r2SCAN+rVV10 gives AuTlTe2 [I-4m2] (on the lattice of AgTlTe2) (remark: doubtful) a mean density of states in a window of roughly ±0.2 eV centred on E_F of 0.410 states/eV per atom. LDA gives a 2D form of CrCoS2Br2 a net magnetic moment μ of 0.5 μ_B/atom. PBEsol gives Ag6Mo [Fm-3m] a mean density of states in a window of roughly ±0.2 eV centred on E_F of 0.503 states/eV per atom, a spin polarisation in the vicinity of the Fermi level of -5.95 % and a highest spin moment of any atom of 2.314 μ_B. PET-OMAD-S (machine-learned potential) gives Sn4C3Ge [Amm2] (remark: without LO-TO splitting) a maximum zone-center phonon frequency (no LO-TO splitting) of 554 cm-1. PBE gives GaInO3 [R-3c] a D_calc of 6.869 g/cm³, a mean nearest-neighbour distance of 2.025 Å, an a-axis lattice constant of 5.390 Å, a lattice parameter c of 13.41 Å and an average Ga-site bond length (6 nearest neighbors) of 2.012 Å. HSE03 predicts that InSc2N3 [I4/mmm] (-0.5% biaxial strain in the (001) plane) has a calculated direct band gap of 1.433 eV. PBEsol gives VW3GeSi7 [Imm2] a D_calc of 8.990 g/cm³, a mean nearest-neighbour distance of 2.568 Å, an a-axis lattice constant of 4.524 Å, a lattice parameter b of 9.057 Å, a lattice parameter c of 7.859 Å and an average V-site bond length (10 nearest neighbors) of 2.588 Å. PBE+U gives RhFeNaF6 [P4_2nm] a volume per atom of 13 Å^3/atom. PBEsol0 predicts that NbTaLi2O6 [R3] has a calculated E_gap of 5.7 eV. Experimentally, Sn4Au (Ccce) has a = 6.547, b = 11.757, c = 6.496 Å (X-ray diffraction, on the paper's own axes). Experimentally, unstrained Sn4Au (Aea2) has a density of 8.931 g/cm³ (297.8 K, specific gravity of alloy at this composition). PBEsol predicts that eta-Sn4Au [Ccce] (-0.75% biaxial strain in the (001) plane) has an a-axis lattice constant of 6.500 Å, a lattice parameter b of 11.65 Å, a lattice parameter c of 6.485 Å, a D_calc of 9.091 g/cm³, a mean nearest-neighbour distance of 2.850 Å and a shortest Sn nearest-neighbour distance of 2.850 Å. PBE+D3(BJ) gives Hf2SeTe3 [P3m1] a mean density of states in a window of roughly ±0.2 eV centred on E_F of 0.290 states/eV per atom. LDA gives HgCd2F6 [Immm] (+2% biaxial strain in the (100) plane, other dimensions held) a mean nearest-neighbour distance of 2.335 Å, a shortest Cd nearest-neighbour distance of 2.325 Å and a longest center-to-vertex distance in the Cd coordination polyhedron of 2.348 Å. LDA gives a 2D form of SbVSe4 a net magnetic moment μ of 0.0 μ_B/atom. PBEsol predicts that BiInS2 [P3m1] (on the lattice of AuBiS2) has a mean nearest-neighbour distance of 2.683 Å and an average In-site bond length (3 nearest neighbors) of 2.623 Å. In the lab, In2O3 (Ia-3) shows a volume of 12.94 Å³/atom (diffraction). PET-OMat-S+D3(BJ) (machine-learned potential) gives bixbyite In2O3 [Ia-3] a volume per atom of 13 Å^3/atom. In the lab, Cd0.25Zn0.75S (alloy, P63mc) shows a band gap of 3.2 eV (film, optical absorption). PBE gives Zn3CdS4 [Amm2] a calculated direct band gap of 1.564 eV. PBE+D3(BJ) gives Ga2SeS [P-6m2] (at 3 GPa) a (V − V_0)/V_0 of -7.019 %. PBE gives CoRuTaTi [P4mm] (+3% biaxial strain in the (110) plane) a volume per atom of 15 Å^3/atom. SevenNet-l3i5 (machine-learned potential) predicts that Sn2CuAg5 [Pmm2] (-3% uniaxial strain along [100]) has a volume per atom of 19 Å^3/atom. PBE gives PtCr3AsP [Pmc2_1] a highest spin moment of any atom of 2.480 μ_B. r2SCAN predicts that zinc silicon nitride [R3m] has a hole conductivity effective mass (directional harmonic mean) of 0.684 m0, a Voigt–Reuss–Hill shear modulus of 100.1 GPa, a VRH-averaged elastic modulus E of 255.2 GPa, an elastic stiffness c11 of 353.6 GPa and an elastic stiffness c12 of 122.0 GPa. GFN1-xTB (tight binding) predicts that SnSi7C4Ge4 [P3m1] has a volume per atom of 17 Å^3/atom. HSE06 predicts that AlTlSe2 [I4/mcm] (on the lattice of TlGaSe2) has a calculated E_gap of 0.8 eV. r2SCAN+D3(BJ) predicts that SbBP2 [P3m1] (on the lattice of AlBP2) (remark: doubtful) has a mean carrier speed at the Fermi energy of 5.694 10⁵ m/s.